First-principles data

Task: estimate the r²SCANh result for Ca1 O2 Zn1 [Pnma].
Answer: calculated least direct gap 3.60 eV, density 4.83 g/cm³ and energy above competing phases 37 meV/atom

Q: What does HSE06 hybrid DFT give for Ag4Bi2O5 [Pnna]?
A: The calculated least direct gap is 2.91 eV.

Measurements on Bi2 Cl1 La1 O4 (P21/c) find a band gap of 2.79 eV (powder, optical absorption edge).
Task: estimate the HSE06 hybrid DFT result for Bi2 Cl1 La1 O4 [P4/mmm].
Answer: calculated least direct gap 2.76 eV and calculated band gap with spin-orbit coupling 2.01 eV

Q: What does HSE06 hybrid DFT give for Ca1 Ge1 Te2 [Pm]?
A: The calculated least direct gap is 1.41 eV.

Experiment gives Ca1 Sb2 Zn2 (P-3m1) a band gap of 0.26 eV (polycrystal, thermal gap from the Seebeck maximum).
Q: What does r2SCAN meta-GGA give for Ca1 Sb2 Zn2 [P3̄m1]?
A: The calculated least direct gap is 0.14 eV.

Task: estimate the r2SCAN meta-GGA result for Hf3 Pt3 Sb4 [I4̄3d].
Answer: calculated least direct gap 1.27 eV

Task: estimate the HSE06 hybrid DFT result for ScGa3N4 [Cm].
Answer: calculated least direct gap 3.44 eV

As measured, Zn0.75Mg0.25S (alloy, P63mc) has a band gap of 3.95 eV (film, 300 K, optical transmission).
Task: estimate the HSEsol result for MgZn3S4 [I-42m].
Answer: calculated least direct gap 3.54 eV, density 3.61 g/cm³ and energy above competing phases 24 meV/atom